Crystal & Symmetry & experiment & Method & Volume [Å³ per atom] \\
\hline
Cs2SiI4 & Fmm2, orthorhombic & - & r²SCAN+rVV10 & 45.3 \\
TaZrN3 & C2/m, monoclinic & - & r²SCAN & 13.3 \\
dilithium tungstate & Pnma, orthorhombic & Li2WO4 (C2/c): volume 10.36 Å³/atom (diffraction) & r²SCAN & 11.8 \\
AlReSi & Ibam, orthorhombic & - & r²SCAN & 13.4 \\
Ru2Y7N4 & I4/mmm, tetragonal & - & r²SCAN+rVV10 & 17.3 \\
CdZr2 & I4/mmm, tetragonal & - & PBEsol & 21.3 \\
nevskite (bismuth monoselenide) & P-3m1, trigonal & BiSe (Fm-3m): volume 26.87 Å³/atom (diffraction) & r²SCAN & 31.3 \\
TlSe3Cl & P2, monoclinic & - & r²SCAN+rVV10 & 28.8 \\
Rh5Sc2GeB2 & P4/mbm, tetragonal & - & r²SCAN & 13.1 \\
NbTi2O2N3 & Cmc21, orthorhombic & - & r²SCAN & 11.9 \\
ZnRb6S4 & P63mc, hexagonal & - & r²SCAN+rVV10 & 31.7 \\
TeO2 & P21/c & TeO2 (P41212): volume 14.70 Å³/atom (diffraction) & r²SCAN+rVV10 & 16.1 \\
ScBa2O3F & I4mm, tetragonal & - & r²SCAN & 16.6 \\
Pt4RbSi4 & I4/m, tetragonal & - & r²SCAN+rVV10 & 18.2 \\
Mo2TiScC4 & P-3m1, trigonal & - & r²SCAN & 10.6 \\
Ga2CaN2 & P63/mmc, hexagonal & - & r²SCAN & 13.2 \\
SnHgCl3 & C2/m, monoclinic & - & r²SCAN+rVV10 & 26.9 \\
Mg3SnBr6Cl2 & P-3m1 & - & r²SCAN+rVV10 & 27.3 \\
KGeSiH & P-3m1, trigonal & - & r²SCAN & 20.5 \\
InCd2AgS4 & Pmn21, orthorhombic & - & r²SCAN & 25.0 \\
Lu3ScPd4 & Im-3m & - & PBEsol & 18.9 \\
SrTa2N2 & P-3m1 & - & r²SCAN & 14.5 \\
SnICl & P21/c, monoclinic & - & rev-vdW-DF2 & 31.8 \\
CuNbO2F2 & Cmcm & - & r²SCAN & 12.7 \\